| Compound | Symmetry | System | Theory | Remark | Result | experiment |
|---|---|---|---|---|---|---|
| Ti<sub>5</sub>V<sub>3</sub>Si<sub>8</sub> | Cmmm, #65 | neutral silicon vacancy (next to 4 Si, 6 Ti and 2 V), relative to the pure elements, supercell of 32 atoms | DFT (PBEsol) | - | E<sub>f</sub> 2.22 eV | - |
| BaCu | P63/mmc | - | vdW-DF-cx | doubtful: the average over energy may be far from the value at the Fermi level itself, and can even change the other way | density of states within about 0.4 eV of the Fermi energy 0.655 states/eV per atom | - |
| hexagonal diiron phosphide | - | neutral phosphorus vacancy (site 1 of 2), cell size N<sub>atoms</sub> = 27 | optB88-vdW | - | total spin magnetic moment of the cell 28.18 μ_B; largest atomic spin magnetic moment 2.321 μ_B | - |
| SnSi<sub>5</sub> | C2/m, #12 | - | DFT-LDA | - | formation enthalpy 0.08 eV/atom | - |
| MnCoP | Pnma | - | DFT (PBEsol) | - | lattice constant a 5.775 Å; unit-cell parameter b 3.413 Å; unit cell dimension c 6.593 Å | a = 5.96, b = 3.49, c = 6.717 Å (diffraction, on the paper's own axes) |
| Ga<sub>2</sub>Al<sub>2</sub>NAs<sub>2</sub>P | Pm, #6 | - | PET-MAD-S 1.6 (machine-learned potential) | - | volume per atom 19.0 Å3/atom | - |
| SiGe | C2/c, #15 | - | GFN1-xTB (tight binding) | - | theoretical largest energy gap near the Fermi level 0.306 eV; theoretical E<sub>LUMO</sub> − E<sub>HOMO</sub> 0.306 eV | Si0.5Ge0.5 (alloy, amorphous): optical gap = 1.45 eV (film, hydrogenated a-Si,Ge:H, about 50 at.% Ge, glow discharge, Tauc plot) |
| Be<sub>3</sub>ZnO<sub>4</sub> | Amm2, #38 | chlorine substitutional on oxygen (next to 4 Be), 1/16 substitution | MS2 | doubtful: it includes the strain energy of another functional's geometry | ΔE<sub>sub</sub> 5.20 eV | - |
| orthorhombic caesium lead bromide | Pnma, #62 | - | PET-MAD-S 1.6 (machine-learned potential) | - | volume per atom 38.5 Å3/atom | volume = 39.83 Å³/atom (diffraction) |
| Si<sub>2</sub>CGe | R3m, #160 | (11-20) facet, 8.8-Å-thick slab | DFT (PBE) | doubtful: it includes the strain energy of another functional's geometry | surface energy 1.05 J/m2 | - |
| TiWTe<sub>8</sub> | P422, #89 | - | DFT (PBE) | - | theoretical VBM–CBM gap 0.00 eV | - |
| dicobalt silicate (Co<sub>2</sub>SiO<sub>4</sub>) | Fd-3m, #227 | - | DFT (PBE) | - | formation enthalpy -1.51 eV/atom | Co2SiO4 (Pnma): formation enthalpy = -1408 kJ/mol, or -2.085 eV/atom (298 K) |
| Co<sub>4</sub>Pt<sub>2</sub>Ni | C2/m, #12 | - | DFT (PBEsol) | - | formation enthalpy 0.01 eV/atom | - |
| alpha-dibismuth triselenide | - | ultrathin sheet, number of layers: 1 | DFT-LDA | - | E<sub>vac</sub> − E<sub>VBM</sub> 6.14 eV | - |
| boron monoarsenide (BAs) | Fmm2, #42 | ultrathin sheet, number of layers: 1 | DFT-LDA | - | electron affinity (EA) 4.35 eV | - |
| TiSnS<sub>3</sub>Te | P3m1, #156 | ε<sub>biaxial</sub> = -0.5%, strain plane (0001) in the ordered-cell basis | rev-vdW-DF2 | - | density of states within about 0.4 eV of the Fermi energy 0.222 states/eV per atom | - |
| orthorhombic magnesium germanium nitride | - | (010) facet, 6.7-Å-thick slab | DFT (PBE) | - | nearest-neighbor distance averaged over all atoms 1.872 Å; extent of the slab's atomic coordinates along the surface normal 5.343 Å; shortest interatomic distance 1.759 Å | - |
| wurtzite gallium monophosphide | - | cadmium substitutional on gallium, dopant: Cd, 12.5% | vdW-DF-cx | - | theoretical largest energy gap near the Fermi level 1.160 eV; theoretical E<sub>LUMO</sub> − E<sub>HOMO</sub> 0.000 eV | GaP (P63mc): band gap = 2.19 eV (nanostructure, film, 10 K, photoluminescence excitation) |
| indium monobismuthide (InBi) | - | film with its surfaces parallel to the (100) planes, slab thickness of about 12 Å | rSCAN | - | E<sub>vac</sub> − E<sub>F</sub> 4.23 eV | - |
| chalcopyrite CuInS2 | I-42d | Si substituting for In, 25% Si | DFT (PBEsol) | - | lattice constant a 5.416 Å; unit cell dimension c 11.06 Å; mean dopant–neighbour distance over the 4 closest atoms 2.213 Å; volume change per atom -2.553 % | - |
| PdNiGe | P4/nmm | (100) surface, 9.0 Å film | r2SCAN meta-GGA | doubtful: it includes the strain energy of another functional's geometry | surface energy 1.64 J/m2 | - |
| TiTaCN | R3m, #160 | fluorine substitutional on carbon, 1/7 substitution | r2SCAN+SOC | - | density of states within about 0.4 eV of the Fermi energy 0.356 states/eV per atom | - |
| gold (Au) | I4/mmm, #139 | (001) facet, 7.2-Å-thick slab | DFT-LDA | - | E<sub>vac</sub> − E<sub>F</sub> 5.29 eV | Au (fcc, Fm-3m): work function = 5.47 eV (single crystal, (001) face) |
| C14 Laves phase BaMg<sub>2</sub> | - | (10-10) facet, 11.4-Å-thick slab | r2SCAN meta-GGA | - | surface energy 0.48 J/m2 | - |
| rock salt thorium nitride | - | (001) facet, 5.1-Å-thick slab | r2SCAN+rVV10 | - | density of states within about 0.2 eV of the Fermi energy 1.015 states/eV per atom | - |
| vanadium(III) oxide bromide (VOBr) | - | chlorine substitutional on oxygen in a sheet, dopant: Cl, 25% | DFT (PBEsol) | doubtful | E<sub>vac</sub> − E<sub>F</sub> 4.87 eV | - |
| dihafnium sulfide (Hf<sub>2</sub>S) | P6<sub>3</sub>/mmc, #194 | (10-10) facet, 11.6-Å-thick slab | DFT (PBEsol) | - | E<sub>vac</sub> − E<sub>F</sub> 3.98 eV | - |
| In<sub>3</sub>GaN<sub>4</sub> | P3m1, #156 | neutral indium vacancy (site 1 of 6), cell size N<sub>atoms</sub> = 48 | DFT (PBE) | - | total spin magnetic moment of the cell 3 μ_B; largest atomic spin magnetic moment 0.708 μ_B | - |
| Zn6SeS2Te3 | P31m | Ga substituting for Zn (next to 2 S, 1 Se and 1 Te), 1 in 18 | DFT (PBEsol) | - | lattice constant a 7.097 Å; unit cell dimension c 6.674 Å; mean dopant–neighbour distance over the 4 closest atoms 2.599 Å; volume change per atom 1.113 % | - |
| wurtzite zinc monosulfide | P6<sub>3</sub>mc, #186 | (10-10) facet, 10.0-Å-thick slab | PBEsol+D3(BJ) | doubtful: it includes the strain energy of another functional's geometry | surface energy 0.70 J/m2 | - |
| tetragonal scheelite BiVO4 | I41/a | - | LDA+U | - | volume per atom 12.5 Å3/atom | BiVO4 (Pbcn): volume = 13.51 Å³/atom (diffraction) |
| Sn5C4Ge | R3m | (11-20) surface, 3.7 Å film | r2SCAN+D3(BJ)+SOC | - | electron affinity (EA) 4.17 eV | - |